DFT-PBE run on ZrAl2Sn (space group Pmm2, #25), -1% [100] uniaxial strain finished: volume = 20.1 Å³/atom
DFT-r2SCAN run on 4H-germanium carbide, initial symmetry P63mc, configuration 2 finished: density = 5.904 g/cm³, mean distance to the nearest neighbour = 1.976 Å, lattice constant a = 3.225 Å, lattice constant c = 10.57 Å, shortest distance from Ge to another atom = 1.975 Å
DFT-PBEsol run on Ga2Al2GeO8 (space group Cm, #8) (remark: doubtful) finished: hole mass (harmonic mean over directions) = 3.506 m_e
DFT-PBEsol run on YInGa2O6 (space group R3, #146) (remark: without LO-TO splitting) finished: highest zone-center phonon frequency = 621 cm-1
DFT-PBEsol run on NaNiO2 (space group P21/c), +3% biaxial strain in the (001) plane finished: net magnetic moment = 0.25 μB/atom
LDA (VWN) run on PbHgSeTe (space group P63mc, #186), ε_biax = +2.4% in the (0001) plane finished: computed smallest direct gap = 0.476 eV
Stillinger-Weber (force field) run on zinc-blende gallium nitride (space group F-43m, #216) finished: bulk modulus = 206 GPa; vs measured: GaN (hexagonal, P63mc): bulk modulus = 194 GPa (Voigt average of measured single-crystal stiffnesses)
DFT-PBEsol run on RuCoSi4 (space group R-3m), at 4 GPa finished: change in volume = -2.025 %
GLLB-SC run on MgZn3S4 (space group Pm), +1.2% uniaxial strain along [010] finished: computed band gap = 4.04 eV; vs measured: Zn0.75Mg0.25S (alloy, P63mc): band gap = 3.95 eV (film, 300 K, optical transmission)
GW (G0W0@PBE) run on ordered Ge0.25Si0.75 (space group P-4m2, #115), ε_biax = +1% in the (100) plane finished: computed smallest direct gap = 1.047 eV
Stillinger-Weber (force field) run on WSSe, 2D slab, biaxial in-plane strain ε = +1.5% (remark: without LO-TO splitting) finished: highest zone-center phonon frequency = 483 cm-1
TPSS run on Ru2Pt (space group P-62m) finished: formation energy = 0.06 eV/atom
DFT (LDA) run on AlB3N3P (space group Imm2, #44) finished: computed band gap = 1.06 eV
DFT-r2SCAN run on ScMnO3 (space group R-3c, #167) finished: net magnetic moment = 0.80 μB/atom
DFT-PBEsol run on Ag2InSn (space group P3m1, #156) finished: volume = 20.9 Å³/atom
PET-OMat-S (machine-learned potential) run on CdMgSSe (space group R3m, #160) finished: formation energy = -0.98 eV/atom
PET-OMAD-S (machine-learned potential) run on wurtzite aluminum phosphide, +1% [1-100] uniaxial strain (remark: without LO-TO splitting) finished: highest zone-center phonon frequency = 430 cm-1
DFT-PBE run on Ba2TiNbO6 (space group P4/mmm), -1% biaxial strain in the (001) plane finished: lattice constant a = 4.035 Å, lattice constant c = 8.200 Å, density = 6.360 g/cm³, mean distance to the nearest neighbour = 2.183 Å, strain normal to the (001) plane = 0.679 %
optB88-vdW run on HfSnS4 (space group P-3m1, #164), +1.6% [11-20] uniaxial strain finished: hole mass (harmonic mean over directions) = 0.890 m_e
DFT-PBE run on SmCo9Ge4 (space group I4/mcm, #140) finished: lattice constant a = 7.873 Å, lattice constant c = 11.81 Å
DFT-PBEsol run on InGaAsSb (space group Pm, #6) finished: energy relative to the Pmm2 order = 4.030 meV/atom
Tersoff (force field) run on 14H-SiC (space group P3m1), +1.6% uniaxial strain along [11-20] finished: volume = 10.2 Å³/atom; vs measured: unstrained SiC (P3m1): volume = 10.35 Å³/atom (diffraction)
DFT-PBEsol run on TaW6 (space group C2/m, #12), -3.6% biaxial strain parallel to (001), zero out-of-plane strain (remark: doubtful: the k-mesh, or the interpolation on it, may be too coarse) finished: density of states within about 0.2 eV of the Fermi level = 0.389 states/eV per atom
DFT-PBE run on ordered TiGe0.25Si1.75 (space group C2, #5), +1.2% [001] uniaxial strain finished: volume = 14.5 Å³/atom
GFN1-xTB (tight binding) run on Mo4S4Se3Te (space group Pm, #6) (remark: doubtful: it relaxed to a cell whose proportions differ from the given one's by over 8%) finished: mean electron effective mass = 1.00 m_e
DFT-PBEsol run on Li2MgPb (space group P63/mmc) finished: volume = 22.6 Å³/atom; vs measured: Li2MgPb (Fm-3m): volume = 19.49 Å³/atom (diffraction)
PET-MAD-S 1.6 (machine-learned potential) run on hafnium silicate (space group I41/amd, #141), +1.2% [100] uniaxial strain finished: lowest optical phonon at the zone centre (negative if imaginary) = 141.6 cm⁻¹
MS2 run on ordered Ga0.125Al0.875N (space group P3m1, #156) finished: mean electron effective mass = 0.31 m_e
DFT-PBE run on Hf4CN3 (space group R-3m) finished: density of states within about 0.2 eV of the Fermi level = 0.271 states/eV per atom
DFT-PBE run on Zr3N2O3 (space group Cmcm, #63), ε_biax = +2.4% in the (001) plane finished: volume = 15.0 Å³/atom
MACE-MPA-0 (machine-learned potential) run on Mg4CdS5 (space group R3m) finished: volume = 23.8 Å³/atom
DFT-PBE run on KLaZr2O6 (space group Pmm2, #25) (remark: doubtful: it includes the strain energy of another functional's geometry) finished: formation energy = -3.18 eV/atom